Calculated properties

DFT-PBEsol run on Co₃Cu (P-6m2), (0001) in-plane biaxial strain of -0.8% finished: volume = 10 Å^3/atom
MACE-MPA-0 (machine-learned potential) run on Ca3BeN2O (P4/mmm) finished: formation energy = -1.6 eV per atom
MS0 run on Zr₃S₄Te₂ (P3m1), 6 GPa finished: density of electronic states g(E) within roughly 0.2 eV on either side of the Fermi level = 0.249 states/eV per atom
PET-OMat-S (machine-learned potential) run on Bi₂SbS₄ (Imma) finished: formation energy = -0.2 eV per atom
OFR2 run on TaFeNi2 (P4/mmm) finished: density of electronic states g(E) within roughly 0.2 eV on either side of the Fermi level = 0.601 states/eV per atom, average electron speed at the Fermi level = 2.011 10⁵ m/s, spin polarization near the Fermi level = -85.44 %, maximum spin magnetic moment on a single atom = 1.036 Bohr magnetons
HSE06+D3 run on TeSe (P1), +1% uniaxial strain along [100] finished: volume = 32 Å^3/atom
DFT-PBEsol run on Ni₁₂AlAgCu₂ (P-1), (010) in-plane biaxial strain of +1.5% finished: volume = 11 Å^3/atom
DFT-r2SCAN run on ZrTi₂PdNi₃P₄ (Pm), (001) in-plane biaxial strain of +3% finished: calculated bandgap = 0.0 eV
DFT-HSE06 run on silver thioarsenate (Pmn2₁), 1.5 GPa finished: calculated bandgap = 1.8 eV
PET-OMat-S (machine-learned potential) run on MgNbFeAl (F-43m) finished: formation energy = -0.1 eV per atom
HISS run on VCo3 (P63/mmc), -2% biaxial strain in the (10-10) plane finished: density of electronic states g(E) within roughly 0.4 eV on either side of the Fermi level = 0.273 states/eV per atom
WC run on Ta₆ZrRu (I4/mmm) finished: density of electronic states g(E) within roughly 0.2 eV on either side of the Fermi level = 0.975 states/eV per atom
PET-OMAD-S (machine-learned potential) run on ZrHfPd2Si4 (Pm) finished: volume = 16 Å^3/atom
PET-MAD-S 1.6 (machine-learned potential) run on In₅N₂Sb₃ (Cm) finished: formation energy = 0.1 eV per atom
DFT-r2SCAN run on Y3TaO7 (Cmcm), -3% biaxial strain in the (010) plane finished: volume = 13 Å^3/atom; vs measured: unstrained Y3TaO7 (C2221): volume = 13.17 Å³/atom (diffraction)
DFT (LDA) run on Tl8Al (I4/mmm) finished: volume = 27 Å^3/atom
DFT-r2SCAN run on Mn3Rh (P-4m2) finished: total magnetic moment per atom = 0.0 Bohr magnetons per atom
DFT-PBEsol run on Fe₂PtMn₃Ni₂ (R3m) (remark: doubtful) finished: volume = 11 Å^3/atom
RPA@PBEsol run on NbPt (Pm-3m) (remark: doubtful: it includes the strain energy of another functional's geometry) finished: formation energy = -0.3 eV per atom
DFT-r2SCAN run on VNi₅As (P4/mmm) finished: volume = 12 Å^3/atom
r²SCAN+rVV10 run on CaOF (C2/m), +2.4% biaxial strain in the (001) plane finished: volume = 13 Å^3/atom
DFT-PBEsol run on Ti₂Co₄GaAl (P4/mmm) finished: R(589 nm) = 55.68 %, refractive index at 193 nm = 1.508
PBEsol+U run on delafossite PdCoO₂, +1% uniaxial deformation along [0001] finished: density of electronic states g(E) within roughly 0.2 eV on either side of the Fermi level = 0.130 states/eV per atom, energy relative to the unstrained structure = 1.639 meV atom⁻¹, uniaxial normal stress (compression negative) = 5.146 GPa
DFT-r2SCAN run on Y₂AuPd₃ (P4mm), +1% uniaxial deformation along [100] (remark: doubtful) finished: density of electronic states g(E) within roughly 0.2 eV on either side of the Fermi level = 0.383 states/eV per atom